Computed values

[r2SCAN+D3(BJ)] Hf2SnS4Se2 (space group P-3m1), +5.4% shear strain between [0001] and [1-100]: energy relative to the unstrained structure = 1.501 meV atom⁻¹, shear stress τ = 0.339 GPa
[DFT (r2SCAN)] tetragonal rutile SnO2, under biaxial strain of -1% in the (110) plane (remark: without LO-TO splitting): maximum zone-center phonon frequency (no LO-TO splitting) = 786 cm⁻¹; vs lab value: unstrained SnO2 (P42/mnm): highest zone-centre phonon 781 cm⁻¹ (Raman)
[HSEsol] cubic Cd3In (space group Pm-3m, #221): calculated band gap E_g = 0.00 eV
[DFT (PBEsol)] orthorhombic Zn2InNO2 (space group Cmc21, #36): Debye characteristic temperature from elastic data = 373.4 K
[HSE12s] monoclinic NiPSe3 (space group C2/m, #12), under biaxial strain of +3.6% in the (001) plane (remark: not the ground state): net spin moment = 0.40 μ_B/atom
[DFT (PBEsol)] tetragonal CdSnSe2 (space group P4/mmm, #123): V/N = 24.2 A^3/atom
[OFR2] tetragonal TiNbPt6 (space group P4/mmm, #123): V/N = 15.2 A^3/atom
[DFT (PBEsol)] Hf3TiSn2 (space group Fmm2): minimum optical phonon frequency ω_min at the Γ point (imaginary modes negative) = 40.38 cm⁻¹
[hybrid DFT (HSE06)] tetragonal FePdPt2 (space group P4/mmm, #123), uniaxial [110] strain of -1.5% (remark: without LO-TO splitting): maximum zone-center phonon frequency (no LO-TO splitting) = 222 cm⁻¹
[MS1] PdPt2Bi2 (space group R-3m): density of states N(E) averaged over approximately E_F ± 0.2 eV = 0.409 states/eV per atom
[SevenNet-0 (machine-learned potential)] tetragonal Sc2RuCo (space group P4/mmm, #123) (remark: without LO-TO splitting): maximum zone-center phonon frequency (no LO-TO splitting) = 263 cm⁻¹
[HSE12s+SOC] Ta3Ru (space group P4/mmm): calculated band gap E_g = 0.00 eV
[HSE06+D3(BJ)] monoclinic Al2P2SeS5 (space group Cm, #8): ΔE_f = -0.63 eV per atom
[optB86b-vdW] infinite-layer CaCuO2, under biaxial strain of -1.6% in the (110) plane: density of states N(E) averaged over approximately E_F ± 0.2 eV = 0.179 states/eV per atom, avg. Fermi velocity v_F = 6.599 10⁵ m/s, energy relative to the unstrained structure = 5.493 meV atom⁻¹, mean biaxial stress (tension positive) = -4.576 GPa
[DFT (r2SCAN)] rhombohedral Cs2Na2HgAs2 (space group R-3m, #166): V/N = 38.4 A^3/atom
[DFT (LDA)] tetragonal MgWRh2 (space group P4/mmm, #123) (remark: doubtful: it includes the strain energy of another functional's geometry): ΔE_f = -0.33 eV per atom